Tl6SiGeF14 (Cmmm), at a pressure of 1.5 GPa; DFT (r2SCAN); lattice parameter a 10.98 Å; b-axis lattice constant 11.01 Å; lattice parameter c 5.869 Å; crystal density 7.454 g/cm3; mean nearest-neighbour (NN) spacing 2.128 Å; smallest first-neighbour distance of silicon 1.697 Å
WVSi2 (Pmm2), (010) in-plane biaxial strain of +3.6%; DFT-PBE; lattice parameter a 3.153 Å; b-axis lattice constant 3.599 Å; lattice parameter c 5.141 Å; crystal density 8.282 g/cm3; mean nearest-neighbour (NN) spacing 2.503 Å; smallest first-neighbour distance of vanadium 2.482 Å
AlB5P6 (Cm), -0.8% strain applied along the [100] axis; DFT-PBE; lattice parameter a 5.731 Å; b-axis lattice constant 10.04 Å; lattice parameter c 5.765 Å; crystal density 2.831 g/cm3; mean nearest-neighbour (NN) spacing 1.997 Å; smallest first-neighbour distance of phosphorus 1.948 Å
ScHO2 (Cmc2_1), at a pressure of 6 GPa; r2SCAN+D3(BJ); lattice parameter a 3.201 Å; b-axis lattice constant 12.22 Å; lattice parameter c 4.017 Å; crystal density 3.295 g/cm3; mean nearest-neighbour (NN) spacing 1.534 Å; smallest first-neighbour distance of scandium 2.056 Å [observed: ScHO2 (orthorhombic, Cmcm) at ambient pressure: density 3020 kg/m³]
Al2GaN3 (P3m1); DFT-PBEsol; lattice parameter a 3.136 Å; lattice parameter c 15.18 Å; crystal density 4.258 g/cm3; mean nearest-neighbour (NN) spacing 1.904 Å
HfTaC2 (Cm), (001) in-plane biaxial strain of -1%; DFT (r2SCAN); lattice parameter a 10.07 Å; b-axis lattice constant 4.487 Å; lattice parameter c 6.456 Å; crystal density 13.80 g/cm3; mean nearest-neighbour (NN) spacing 2.242 Å; smallest first-neighbour distance of hafnium 2.244 Å [observed: unstrained Ta0.5Hf0.5C (alloy, rock salt, Fm-3m): density 13.6 g/cm³ (X-ray diffraction)]
hexagonal tungsten trioxide (P6/mmm); DFT-PBEsol; lattice parameter a 7.407 Å; lattice parameter c 3.808 Å; crystal density 6.382 g/cm3; mean nearest-neighbour (NN) spacing 1.906 Å [observed: a = 7.298, c = 3.899 Å (diffraction); WO3 (monoclinic, P21/c): density 7.2 g/cm³]
MnP-type vanadium monosulfide; DFT-PBE; lattice parameter a 5.836 Å; b-axis lattice constant 3.209 Å; lattice parameter c 5.796 Å; crystal density 5.079 g/cm3; mean nearest-neighbour (NN) spacing 2.329 Å [observed: a = 5.854, b = 3.31, c = 5.825 Å (diffraction, on the paper's own axes); VS (phase not stated): density 4.89 g/cm³]
ZrPdTe4 (P2/m); rev-vdW-DF2; lattice parameter a 6.313 Å; b-axis lattice constant 4.009 Å; lattice parameter c 6.542 Å; crystal density 7.106 g/cm3; mean nearest-neighbour (NN) spacing 2.801 Å; angle β between the conventional lattice vectors a and c 92.50 deg
Mg6SnZnSe8 (C2/m), (001) in-plane biaxial strain of -1%; DFT-PBE; lattice parameter a 13.52 Å; b-axis lattice constant 7.798 Å; lattice parameter c 6.862 Å; crystal density 4.675 g/cm3; mean nearest-neighbour (NN) spacing 2.735 Å; smallest first-neighbour distance of selenium 2.702 Å
AlB3N4 (Imm2); PBE+D3(BJ); lattice parameter a 2.637 Å; b-axis lattice constant 13.30 Å; lattice parameter c 4.704 Å; crystal density 2.324 g/cm3; mean nearest-neighbour (NN) spacing 1.499 Å
Cd2MnNb2O8 (C2/c); PBE+U; lattice parameter a 19.80 Å; b-axis lattice constant 6.340 Å; lattice parameter c 5.442 Å; angle β between the conventional lattice vectors a and c 91.40 deg
In3Ga3As5Sb (Cm), +0.75% uniaxial strain along [010]; DFT-PBE; lattice parameter a 14.12 Å; b-axis lattice constant 4.299 Å; lattice parameter c 12.08 Å; crystal density 5.245 g/cm3; mean nearest-neighbour (NN) spacing 2.576 Å; smallest first-neighbour distance of antimony 2.670 Å
La3FeAl2O9 (P4/mmm), at a pressure of 8 GPa; DFT-PBEsol; lattice parameter a 3.742 Å; lattice parameter c 11.27 Å; crystal density 7.059 g/cm3; mean nearest-neighbour (NN) spacing 2.022 Å; smallest first-neighbour distance of aluminum 1.858 Å; maximum distance from Al to its first-shell neighbors 1.871 Å
PbGe5C2 (P3m1); DFT-PBEsol; lattice parameter a 3.283 Å; lattice parameter c 15.05 Å; crystal density 7.026 g/cm3; mean nearest-neighbour (NN) spacing 2.241 Å; smallest first-neighbour distance of lead 2.941 Å; maximum distance from Pb to its first-shell neighbors 3.290 Å
phosphorus (Cmce), at a pressure of 2 GPa; PBE+D3(BJ); lattice parameter a 3.345 Å; b-axis lattice constant 9.980 Å; crystal density 3.127 g/cm3; mean nearest-neighbour (NN) spacing 2.232 Å; smallest first-neighbour distance of phosphorus 2.232 Å; maximum distance from P to its first-shell neighbors 2.248 Å [observed: P (black, Cmce) at ambient pressure: density 2.708 g/cm³ (293 K); P (orthorhombic black phosphorus (A17), Cmce): a = 3.313, b = 10.473, c = 4.374 Å (neutron powder diffraction, on the paper's own axes)]
In2HfZrSi2 (P-3m1), at a pressure of 6 GPa; DFT-PBE; lattice parameter a 4.721 Å; lattice parameter c 5.738 Å; crystal density 8.329 g/cm3; mean nearest-neighbour (NN) spacing 2.774 Å; smallest first-neighbour distance of silicon 2.726 Å; maximum distance from Si to its first-shell neighbors 3.097 Å
ZnSn3O4 (I4mm), +2% strain applied along the [001] axis; PBE+D3(BJ); lattice parameter a 5.436 Å; lattice parameter c 9.397 Å; crystal density 5.806 g/cm3; mean nearest-neighbour (NN) spacing 2.101 Å; smallest first-neighbour distance of zinc 2.020 Å; maximum distance from Zn to its first-shell neighbors 2.020 Å
SnGe3S2Se2 (Pm), -1.2% uniaxial strain along [010]; rev-vdW-DF2; lattice parameter a 4.388 Å; b-axis lattice constant 3.826 Å; lattice parameter c 11.02 Å; crystal density 5.012 g/cm3; mean nearest-neighbour (NN) spacing 2.505 Å; smallest first-neighbour distance of germanium 2.414 Å
SrCo2Re2O7 (R32); PBE+U; lattice parameter a 5.539 Å; lattice parameter c 26.76 Å
PbCl2, sheet; DFT-PBEsol; lattice parameter a 4.278 Å; mean nearest-neighbour (NN) spacing 2.890 Å; z_max − z_min of the atomic positions 3.000 Å
yttrium sesquichloride (C2/m), (001) in-plane biaxial strain of +1.2%; DFT-PBE (remark: doubtful); lattice parameter a 15.89 Å; lattice parameter c 10.31 Å [observed: Y2Cl3 (C2/m): a = 15.144, b = 3.825, c = 10.077 Å (powder, Guinier X-ray diffraction, on the paper's own axes)]
Ba2CoMoO6 (Fm-3m), at a pressure of 10 GPa; DFT (r2SCAN); lattice parameter a 7.900 Å; crystal density 7.081 g/cm3; mean nearest-neighbour (NN) spacing 2.105 Å; smallest first-neighbour distance of oxygen 1.919 Å; maximum distance from O to its first-shell neighbors 2.031 Å; volume change -5.751 % [observed: Ba2CoMoO6 (Fm-3m) at ambient pressure: a = 8.086 Å]
ZrTiSi2 (Pmm2), at a pressure of 10 GPa; DFT-PBE; lattice parameter a 3.716 Å; b-axis lattice constant 3.833 Å; lattice parameter c 4.272 Å; crystal density 5.329 g/cm3; mean nearest-neighbour (NN) spacing 2.669 Å; smallest first-neighbour distance of titanium 2.669 Å
Ge2SSe, sheet; DFT-PBEsol; lattice parameter a 3.848 Å; b-axis lattice constant 4.038 Å; mean nearest-neighbour (NN) spacing 2.443 Å; z_max − z_min of the atomic positions 2.493 Å; smallest first-neighbour distance of germanium 2.371 Å; maximum distance from Ge to its first-shell neighbors 2.640 Å
CdMnSe2 (R-3m), +1.5% uniaxial strain along [0001]; DFT-PBE; lattice parameter a 3.921 Å; lattice parameter c 19.77 Å; crystal density 6.157 g/cm3; mean nearest-neighbour (NN) spacing 2.765 Å; smallest first-neighbour distance of selenium 2.728 Å; maximum distance from Se to its first-shell neighbors 2.875 Å
Ti4S7Te (Pm), -2% biaxial strain in the (001) plane; PBE+D3(BJ); lattice parameter a 5.694 Å; b-axis lattice constant 3.227 Å; lattice parameter c 12.32 Å; crystal density 3.986 g/cm3; mean nearest-neighbour (NN) spacing 2.418 Å; smallest first-neighbour distance of titanium 2.325 Å
Pt4S5Se3 (Pm); PBE+D3(BJ); lattice parameter a 6.323 Å; b-axis lattice constant 3.651 Å; lattice parameter c 9.504 Å; crystal density 8.911 g/cm3; mean nearest-neighbour (NN) spacing 2.424 Å; angle β between the conventional lattice vectors a and c 90.09 deg
PrVSi3 (P6_3/mmc); DFT-PBE; lattice parameter a 6.072 Å; lattice parameter c 5.567 Å
PbMnF5 (C2/c); PBE+U; lattice parameter a 9.538 Å; b-axis lattice constant 6.728 Å; lattice parameter c 8.351 Å; angle β between the conventional lattice vectors a and c 116.0 deg
NbTaV2Si4 (Pmmm); DFT-PBEsol; lattice parameter a 3.357 Å; b-axis lattice constant 4.443 Å; lattice parameter c 7.588 Å; crystal density 7.162 g/cm3; mean nearest-neighbour (NN) spacing 2.510 Å
ε-Cu3Sn (Pmmn); DFT-PBEsol; lattice parameter a 4.264 Å; b-axis lattice constant 5.444 Å; lattice parameter c 4.776 Å; crystal density 9.268 g/cm3; mean nearest-neighbour (NN) spacing 2.598 Å; smallest first-neighbour distance of tin 2.694 Å [observed: a = 4.32, b = 5.49, c = 4.74 Å (diffraction, on the paper's own axes), density 8.9 g/cm³ (orthorhombic Cu3Ti type)]